Q: What does r2SCAN give for Heusler Co2ZnGe?
A: The volume is 11.5 Å³/atom.

Q: What does r2SCAN give for Cu3MoO3 (space group Cmmm, #65)?
A: The volume is 12.7 Å³/atom.

Q: What does r2SCAN+U+rVV10 give for MnCr2O8 (space group P-3, #147)?
A: The volume is 12.9 Å³/atom.

Task: estimate the r2SCAN+rVV10 result for LaSmSiO5 (space group C2/c).
Answer: volume 14.5 Å³/atom

Task: estimate the r2SCAN+rVV10 result for Ge3SiTe5 (space group P31m, #157).
Answer: volume 28.6 Å³/atom

Task: estimate the r2SCAN+rVV10 result for NiGaTe2 (space group Pc).
Answer: volume 23.9 Å³/atom

Q: What does r2SCAN give for V4Si (space group Cmmm, #65)?
A: The volume is 13.0 Å³/atom.

Q: What does r2SCAN give for Zn3AsON3 (space group Cm)?
A: The volume is 11.6 Å³/atom.

Q: What does r2SCAN give for Ag2Zn3O4 (space group P1, #1)?
A: The volume is 13.4 Å³/atom.

Task: estimate the r2SCAN+rVV10 result for Er(OH)Se (space group P21/m, #11).
Answer: volume 17.7 Å³/atom

Q: What does r2SCAN give for Ti6MnGe (space group Cmc21, #36)?
A: The volume is 16.6 Å³/atom.

Task: estimate the r2SCAN result for Ga2IrO6 (space group C2).
Answer: volume 10.2 Å³/atom

Q: What does HSE06+D3 give for BN (space group P63/mmc)?
A: The volume is 9.5 Å³/atom.
When it is measured, the volume is 9.04 Å³/atom (diffraction).

Q: What does r2SCAN+rVV10 give for AlSn2Bi (space group P3m1)?
A: The volume is 33.4 Å³/atom.

Task: estimate the r2SCAN+U result for InWO4 (space group Cmmm, #65).
Answer: volume 12.1 Å³/atom

Q: What does r2SCAN give for LaNiSn (space group Pnma, #62)?
A: The volume is 22.4 Å³/atom.